DFT results

Within HSE06, Ca₂ZnAl₆ (C2/m, no. 12) is found to have an enthalpy of formation of -0.2 eV per atom.

Within GGA-PBEsol, Pd2ZnAl (P4/mmm) is found to have an enthalpy of formation of -0.7 eV per atom.

Within optB88-vdW, Sc₄SiSeS₂ (P2/m, no. 10) (remark: doubtful: it includes the strain energy of another functional's geometry) is found to have an enthalpy of formation of -1.7 eV per atom.

Within HSE06, MoNbW₂C₂ (Pm, no. 6) (remark: doubtful: it includes the strain energy of another functional's geometry) is found to have an enthalpy of formation of -0.2 eV per atom.

Within r²SCAN, CsRbCdZn2O4 (Cm) is found to have an enthalpy of formation of -1.4 eV per atom.

silver indium ditelluride (AgInTe₂) (P4̄m2, no. 115) was studied in r²SCAN, where its enthalpy of formation equals -0.4 eV per atom. In the lab, AgInTe2 (I-42d) shows a formation enthalpy of -115 kJ/mol (at 298 K, by electromotive force measurements).

CaRh₃InGe (P6̄m2, no. 187) was studied in r²SCAN+D3(BJ)-ATM+SOC, where its enthalpy of formation equals -0.6 eV per atom.

Within vdW-DF-cx, Ag₂AuTlTiS₄ (P4̄2m, no. 111) is found to have an enthalpy of formation of -0.5 eV per atom.

Ge₅Si₂C (P3m1, no. 156) was studied in LDA, where its enthalpy of formation equals 0.3 eV per atom.

Na₃Cd₂Cl₇ (I4/mmm, no. 139) was studied in vdW-DF-C09, where its enthalpy of formation equals -1.7 eV per atom.

Within LDA, ScGe₂TaO₆ (Amm2, no. 38) (remark: doubtful: it includes the strain energy of another functional's geometry) is found to have an enthalpy of formation of -2.6 eV per atom.

ZrV₃Ru₄ (P4/mmm, no. 123) was studied in HSE06 (remark: doubtful), where its enthalpy of formation equals -0.5 eV per atom.

WMoTiC₃ (P6̄, no. 174) was studied in HSE06, where its enthalpy of formation equals -0.1 eV per atom.

ScAl₄P₃Se₃ (Pmm2, no. 25) was studied in GGA-PBEsol, where its enthalpy of formation equals -0.7 eV per atom.

CaLiBi (I4/mmm, no. 139) was studied in PBEsol+D3(BJ) (remark: doubtful: it includes the strain energy of another functional's geometry), where its enthalpy of formation equals -0.7 eV per atom.

Within optB88-vdW, Rb₂K₂Sr₃CaAs₄ (Fmm2, no. 42) is found to have an enthalpy of formation of -0.9 eV per atom.

Within PET-OMat-S (machine-learned potential), Fe₃Co₄Ge (P4/mmm, no. 123) is found to have an enthalpy of formation of -0.1 eV per atom.

Within MACE-MPA-0 (machine-learned potential), PbGe₂ (Imm2, no. 44) is found to have an enthalpy of formation of 0.2 eV per atom.

Cu8Ga (I4/mmm) was studied in r²SCAN+rVV10, where its enthalpy of formation equals 0.0 eV per atom.

YHf₂NbO₈ (I4̄, no. 82) was studied in r²SCAN, where its enthalpy of formation equals -3.6 eV per atom.

Al₅GaSn (P4/mmm, no. 123) was studied in LDA, where its enthalpy of formation equals 0.1 eV per atom.

Within PBEsol+D3(BJ), MgCdAs4 (F222) (1 + 1 superlattice) (remark: doubtful: it includes the strain energy of another functional's geometry) is found to have an enthalpy of formation of -0.1 eV per atom.

sodium trichlorostannate (NaSnCl₃) (Cmc2₁, no. 36) was studied in LDA, where its enthalpy of formation equals -1.4 eV per atom.

Zr₂AgAl (I4/mmm, no. 139) was studied in PET-MAD-S 1.6 (machine-learned potential), where its enthalpy of formation equals -0.3 eV per atom.

TiNiCu (I4mm, no. 107) was studied in RPA@r²SCAN, where its enthalpy of formation equals -0.3 eV per atom.

Within optB88-vdW, Mn₂IrB₂ (Cmmm, no. 65) (remark: doubtful: it includes the strain energy of another functional's geometry) is found to have an enthalpy of formation of -0.3 eV per atom.

Within r²SCAN, Ca3SeO6 (R-3) is found to have an enthalpy of formation of -2.3 eV per atom.

Within MACE-MPA-0 (machine-learned potential), Hf₃V₃C₅N (P4/mmm, no. 123) is found to have an enthalpy of formation of -0.7 eV per atom.

Mg₂Mn₂Ti (I4/mmm, no. 139) was studied in r²SCAN (remark: doubtful), where its enthalpy of formation equals 0.0 eV per atom.

Within PET-MAD-S 1.6 (machine-learned potential), SnSi₃Ge₄ (P3m1, no. 156) is found to have an enthalpy of formation of 0.1 eV per atom.

Within SOGGA11, Nb₄C₂PS (P6̄m2, no. 187) is found to have an enthalpy of formation of -1.1 eV per atom.

MgPt₆Cu (Fm3̄m, no. 225) was studied in WC, where its enthalpy of formation equals -0.3 eV per atom.